First-principles data

HfNbTe4 (space group P-3m1) was studied in rVV10, where its density of states within about 0.4 eV of the Fermi level equals 0.496 states/eV per atom. Within DFT-LDA, Ag3Cd (space group Cmcm) is found to have a density of states within about 0.2 eV of the Fermi level of 0.233 states/eV per atom. TiS (space group P-6m2) (at 16 GPa) was studied in HSE06 hybrid DFT, where its calculated band gap equals 0.00 eV. YV4Cu3O12 (space group Im-3) was studied in mTASK, where its density of states within about 0.4 eV of the Fermi level equals 0.330 states/eV per atom, its spin polarisation near the Fermi level equals 98.76 % and its largest spin moment on one atom equals 1.293 μB. CuAu-I-type MnPt was studied in DFT (PBEsol) (remark: doubtful: the run may have ended in a false, metastable or unconverged electronic or spin state), where its density of states within about 0.4 eV of the Fermi level equals 0.627 states/eV per atom, its magnetocrystalline anisotropy (positive for an easy axis) equals -0.303 meV/atom and its magnetocrystalline anisotropy per volume (positive for an easy axis) equals -3.498 MJ/m³. Within r2SCAN+D3(BJ), C2N2O3 (space group Pnma) (remark: doubtful) is found to have a hole mass (harmonic mean over directions) of 3.639 m_e. Co8MoTi2W (space group P3m1) (P = 3 GPa) was studied in DFT (PBEsol), where its lattice constant a equals 4.620 Å, its lattice constant c equals 7.515 Å, its density equals 10.13 g/cm³, its mean distance to the nearest neighbour equals 2.414 Å, its shortest distance from W to its first shell of neighbours equals 2.680 Å and its longest distance from W to its first shell of neighbours equals 2.817 Å. Within r2SCAN+rVV10, MnPb4Se2Te3 (space group I4mm) (+1.2% (001) biaxial strain) (remark: not the ground state) is found to have a volume of 31.1 Å³/atom. Co2Fe2Ni5Pt4 (space group Cm) was studied in r2SCAN meta-GGA, where its density equals 13.31 g/cm³, its mean distance to the nearest neighbour equals 2.486 Å, its lattice constant a equals 13.37 Å, its lattice constant b equals 3.636 Å, its lattice constant c equals 9.453 Å and its β of the conventional cell equals 134.9 °. Ge6S5 (space group C2/m) was studied in PET-OMat-S (machine-learned potential) (remark: without LO-TO splitting), where its highest zone-center phonon frequency equals 247 cm-1. Within r2SCAN meta-GGA, CrNiSi (space group Pnma) (spins up-down-up-down) (remark: doubtful) is found to have an energy relative to the parallel start of -2.675 meV per Cr atom. Ag2Al2S3Te (space group C2) was studied in N12-SX, where its mean electron effective mass equals 0.24 m_e. Within DFT (PBEsol), MnO6SrTe (space group P312) is found to have a lattice constant a of 5.078 Å, a lattice constant c of 5.386 Å, a density of 5.056 g/cm³ and a mean distance to the nearest neighbour of 1.970 Å. Within r2SCAN meta-GGA, scandium(III) hydride (ScH3) (space group R-3c) (P = 10 GPa) is found to have a density of states within about 0.2 eV of the Fermi level of 0.042 states/eV per atom. Se4Sn2Te2Ti (space group C2/m) was studied in r2SCAN+rVV10, where its shortest distance from Sn to its first shell of neighbours equals 2.699 Å and its longest distance from Sn to its first shell of neighbours equals 2.913 Å. Within rev-vdW-DF2, N (space group P-1) (remark: doubtful) is found to have a volume of 21.0 Å³/atom. Within BLYP, Mn4ScTi (space group F-43m) (tetrahedral spin order) (remark: doubtful) is found to have an energy relative to the parallel start of 15.53 meV per Mn atom. Within PET-OMAD-S (machine-learned potential), MoReSe4 (space group P2_1/m) (remark: doubtful: it includes the strain energy of another functional's geometry) is found to have a formation energy of -0.46 eV/atom. Within LAK, higher manganese silicide Mn4Si7 (+1.6% strain applied along the [001] axis) is found to have a mean electron effective mass of 1.74 m_e. Within DFT (PBEsol), Au4SbSn (space group P4mm) (remark: without LO-TO splitting) is found to have a highest zone-center phonon frequency of 154 cm-1. Rb2Pb2AsP (space group R3m) was studied in DFT (PBEsol), where its formation energy equals -0.28 eV/atom. NiPdPtSi3Zr3 (space group P-62m) was studied in r2SCAN meta-GGA, where its density of states within about 0.4 eV of the Fermi level equals 0.475 states/eV per atom. Within vdW-DF2, In4Mn4Nb3Ta5 (space group I4mm) (P = 7.5 GPa) is found to have a density of states within about 0.4 eV of the Fermi level of 0.763 states/eV per atom. Within evGW0@PBEsol, Li8SnGeO8 (space group Amm2) is found to have a calculated band gap of 6.10 eV. Within DFT (PBEsol), La2O6PbSr (space group R-3) is found to have a mean electron effective mass of 0.59 m_e. Within mBEEF, CHgMn2 (space group R-3m) is found to have a density of states within about 0.2 eV of the Fermi level of 0.393 states/eV per atom, a mean Fermi velocity of 4.527 10⁵ m/s, a spin polarisation near the Fermi level of -23.93 % and a largest spin moment on one atom of 2.946 μB. Within revTPSS, cubic perovskite lanthanum iron oxide is found to have a density of states within about 0.2 eV of the Fermi level of 0.493 states/eV per atom, a spin polarisation near the Fermi level of -60.86 % and a largest spin moment on one atom of 2.551 μB. When LaFeO3 (orthorhombic perovskite, Pnma) is measured, the ordered moment is 4.6 μB (for Fe). Within HSE06 hybrid DFT, NiTa2Se6 (space group C2/m) (at 1 GPa) is found to have a density of states within about 0.2 eV of the Fermi level of 0.140 states/eV per atom. CdHfSe4Zn (space group I-4) was studied in r2SCAN meta-GGA, where its calculated smallest direct gap equals 2.407 eV. Within r2SCAN meta-GGA, orthorhombic potassium metaniobate (+4.5% [001]/[100] shear strain) is found to have an energy relative to the unstrained cell of 6.955 meV/atom and a shear stress of 3.929 GPa. Within WC, MgCd3Te4 (space group R3m) is found to have a calculated band gap of 0.83 eV. Within r2SCAN meta-GGA, Ag6Au (space group R-3m) (P = 10 GPa) is found to have a lattice constant a of 4.510 Å, a lattice constant c of 19.31 Å, a density of 12.36 g/cm³, a mean distance to the nearest neighbour of 2.750 Å, a shortest distance from Ag to its first shell of neighbours of 2.748 Å and a longest distance from Ag to its first shell of neighbours of 2.773 Å.